First-principles data

cubic perovskite SrFeO3 in Pm-3m, +1.5% uniaxial strain along [001] by HISS (remark: without LO-TO splitting) -> highest zone-center phonon frequency 557 cm-1; vs experimental value: unstrained SrFeO3 (cubic perovskite, Pm-3m): highest zone-centre phonon = 559 cm⁻¹ (300 K, far-infrared ellipsometry)
KAuCl2 in P6_3/mmc, no. 194 by PET-MAD-S 1.6 (machine-learned potential) (remark: without LO-TO splitting) -> highest zone-center phonon frequency 355 cm-1
tetragonal CdGa$_{2}$SiN$_{4}$ in I$\bar{4}$2m, at 10 GPa by hybrid DFT (HSE06) (remark: without LO-TO splitting) -> highest zone-center phonon frequency 883 cm-1
orthorhombic RbBeCl$_{3}$ in Cmc2$_{1}$ by r²SCAN+D3(BJ) (remark: without LO-TO splitting) -> highest zone-center phonon frequency 630 cm-1
rhombohedral KAsF$_{6}$ (potassium hexafluoroarsenate(V)) in R$\bar{3}$ by DFT (PBEsol) (remark: without LO-TO splitting) -> highest zone-center phonon frequency 668 cm-1
Hf2Si2SeS in P4mm, on the lattice of Hf2Ge2SeS by N12 (remark: without LO-TO splitting) -> highest zone-center phonon frequency 331 cm-1
rock-salt InAs in Fm-3m, -4.5% uniaxial strain along [110], other dimensions held by DFT (PBEsol) (remark: without LO-TO splitting) -> highest zone-center phonon frequency 157 cm-1; vs experimental value: unstrained InAs (F-43m): highest zone-centre phonon = 216.3 cm⁻¹ (Raman line scan)
orthorhombic Ca$_{2}$ThS$_{4}$ in Cmmm, -1.5% uniaxial strain along [001] by r²SCAN+D3(BJ)-ATM (remark: without LO-TO splitting) -> highest zone-center phonon frequency 290 cm-1
NaO in P63/mmc by DFT (r2SCAN) (remark: without LO-TO splitting) -> highest zone-center phonon frequency 783 cm-1; vs experimental value: NaO (P-62m): highest zone-centre phonon = 793 cm⁻¹ (powder, Raman spectroscopy)
trigonal RbPbIrH$_{6}$ in P3m1 by DFT (PBEsol) (remark: without LO-TO splitting) -> highest zone-center phonon frequency 2024 cm-1
CdZn5S4Se2 in P3m1 by hybrid DFT (HSE06) (remark: without LO-TO splitting) -> highest zone-center phonon frequency 333 cm-1
orthorhombic BaMgO$_{2}$ in Pnma by DFT (PBEsol) (remark: without LO-TO splitting) -> highest zone-center phonon frequency 678 cm-1
trigonal CdPbSeTe in P3m1 by DFT (PBEsol) (remark: without LO-TO splitting) -> highest zone-center phonon frequency 156 cm-1
monoclinic BeIn$_{2}$SnAs$_{2}$P$_{2}$ in C2, at 1 GPa by DFT (PBEsol) (remark: without LO-TO splitting) -> highest zone-center phonon frequency 556 cm-1
stannite Cu$_{2}$HgGeTe$_{4}$ in I$\bar{4}$2m by PET-OMAD-S (machine-learned potential) (remark: without LO-TO splitting) -> highest zone-center phonon frequency 216 cm-1
cubic Cr$_{3}$Si (trichromium silicide) in Fm$\bar{3}$m, +1.6% uniaxial strain along [001], other dimensions held by DFT (r2SCAN) (remark: doubtful; without LO-TO splitting) -> highest zone-center phonon frequency 351 cm-1
orthorhombic Ca$_{2}$SnO$_{4}$ (dicalcium stannate) in Pnma by DFT (PBEsol) (remark: without LO-TO splitting) -> highest zone-center phonon frequency 663 cm-1
γ′-TaCo$_{3}$, -0.75% biaxial strain in the (001) plane by DFT (r2SCAN) (remark: without LO-TO splitting) -> highest zone-center phonon frequency 283 cm-1
B1 zinc monoxide, +1% uniaxial strain along [001] by DFT (r2SCAN) (remark: without LO-TO splitting) -> highest zone-center phonon frequency 253 cm-1; vs experimental value: ZnO (P63mc): highest zone-centre phonon = 552 cm⁻¹ (the silent B1 mode, at 10 K, by inelastic neutron scattering, on a single crystal)
rhombohedral AuMnS$_{2}$ in R$\bar{3}$m by DFT (r2SCAN) (remark: doubtful: it relaxed to a cell whose proportions differ from the given one's by over 8%; without LO-TO splitting) -> highest zone-center phonon frequency 402 cm-1
orthorhombic Cs$_{4}$Na$_{2}$Li$_{2}$TeSe$_{3}$ in Fmm2, at 4.5 GPa by DFT (r2SCAN) (remark: without LO-TO splitting) -> highest zone-center phonon frequency 338 cm-1
tetragonal Au$_{2}$HgGeTe$_{4}$ in I$\bar{4}$2m, -1% uniaxial strain along [100] by PET-MAD-S 1.6 (machine-learned potential) (remark: without LO-TO splitting) -> highest zone-center phonon frequency 202 cm-1
tetragonal AgCuHgGeS$_{4}$ in I$\bar{4}$ by PET-OMat-S (machine-learned potential) (remark: without LO-TO splitting) -> highest zone-center phonon frequency 342 cm-1
rhombohedral KNaSr$_{2}$Br$_{6}$ in R3 by DFT (r2SCAN) (remark: without LO-TO splitting) -> highest zone-center phonon frequency 148 cm-1